Q: What does r2SCAN+rVV10 give for CdBe4Te5 (I-4m2)?
A: The computed least direct gap with spin-orbit coupling is 1.85 eV.

Q: What does r²SCAN give for BaO3Sn2 (No. 63)?
A: The computed least direct gap with spin-orbit coupling is 1.18 eV.

Q: What does r²SCAN give for Cd2Ta2O7 (Fd-3m)?
A: The computed least direct gap with spin-orbit coupling is 3.04 eV.

Q: What does r2SCAN+rVV10 give for F4Te (No. 19)?
A: The computed least direct gap with spin-orbit coupling is 4.80 eV.

Q: What does r²SCAN give for Bi2O5Sr2 (No. 62)?
A: The computed least direct gap with spin-orbit coupling is 2.66 eV.

Task: estimate the r²SCAN result for BeSnAsP (I212121).
Answer: computed least direct gap with spin-orbit coupling 1.14 eV

Task: estimate the r²SCAN result for B2Bi2O7Zn (No. 32).
Answer: computed least direct gap with spin-orbit coupling 2.88 eV

Q: What does r²SCAN give for LaO6PtSb (No. 149)?
A: The computed least direct gap with spin-orbit coupling is 2.78 eV.

Task: estimate the r²SCAN result for GePtSe (No. 29).
Answer: computed least direct gap with spin-orbit coupling 1.11 eV

Task: estimate the r2SCAN+rVV10 result for I3Sr (No. 2).
Answer: computed least direct gap with spin-orbit coupling 1.48 eV

When As4Th3 (I-43d) is measured, the band gap is 0.43 eV (experimental value quoted from the Gmelin handbook).
Task: estimate the r2SCAN+rVV10 result for Th3P4-type As4Th3.
Answer: computed least direct gap with spin-orbit coupling 0.53 eV

Task: estimate the r²SCAN result for AgAsPtS2 (No. 36).
Answer: computed least direct gap with spin-orbit coupling 0.66 eV

As measured, Br5CsSn2 (I4/mcm) has an optical gap of 3.3 eV (powder, diffuse reflectance).
Task: estimate the r2SCAN+rVV10 result for Br5CsSn2 (No. 140).
Answer: computed least direct gap with spin-orbit coupling 2.71 eV

Task: estimate the r²SCAN result for Ba2O6TeZn (No. 225).
Answer: computed least direct gap with spin-orbit coupling 1.56 eV

Q: What does r²SCAN give for Ba2GaO6Ta (No. 225)?
A: The computed least direct gap with spin-orbit coupling is 4.35 eV.

In the lab, KO8W2Y (C2/c) shows a band gap of 4.3 eV (single crystal).
Q: What does r²SCAN give for KO8W2Y (No. 15)?
A: The computed least direct gap with spin-orbit coupling is 4.11 eV.

Q: What does r2SCAN+rVV10 give for Ba2BiInSe5 (No. 36)?
A: The computed least direct gap with spin-orbit coupling is 1.52 eV.

Task: estimate the r2SCAN+rVV10 result for ilmenite-type O3SbTl.
Answer: computed least direct gap with spin-orbit coupling 2.86 eV

As measured, CaNO2Ta (orthorhombic perovskite, Pnma) has a band gap of 2.4 eV (powder, diffuse reflectance).
Task: estimate the r²SCAN result for CaNO2Ta (No. 26).
Answer: computed least direct gap with spin-orbit coupling 2.01 eV

Q: What does r²SCAN give for BiF6Li (No. 148)?
A: The computed least direct gap with spin-orbit coupling is 3.78 eV.

Task: estimate the r²SCAN result for Ag3WO3F3 (R3).
Answer: computed least direct gap with spin-orbit coupling 2.25 eV

Task: estimate the r²SCAN result for O6PtTeZn (No. 163).
Answer: computed least direct gap with spin-orbit coupling 2.41 eV

Task: estimate the r²SCAN result for BiO3Sc (No. 12).
Answer: computed least direct gap with spin-orbit coupling 3.14 eV

Task: estimate the r²SCAN result for O3PbTi (No. 11).
Answer: computed least direct gap with spin-orbit coupling 3.23 eV

Q: What does r²SCAN give for F6GeHf (No. 225)?
A: The computed least direct gap with spin-orbit coupling is 5.21 eV.

Task: estimate the r2SCAN+rVV10 result for AsMg2P3Sn2 (No. 5).
Answer: computed least direct gap with spin-orbit coupling 1.55 eV

Q: What does r2SCAN+rVV10 give for Bi2F4O (No. 15)?
A: The computed least direct gap with spin-orbit coupling is 4.17 eV.

Q: What does r2SCAN+rVV10 give for HfS2 (R-3m)?
A: The computed least direct gap with spin-orbit coupling is 2.18 eV.

Q: What does r²SCAN give for ZnHfO3 (R-3c)?
A: The computed least direct gap with spin-orbit coupling is 4.11 eV.

Task: estimate the r²SCAN result for Ba3H12Ir2 (No. 164).
Answer: computed least direct gap with spin-orbit coupling 3.26 eV

Task: estimate the r²SCAN result for perovskite BiO3Rh.
Answer: computed least direct gap with spin-orbit coupling 0.86 eV

Task: estimate the r2SCAN+rVV10 result for BiF8Sb (No. 11).
Answer: computed least direct gap with spin-orbit coupling 4.14 eV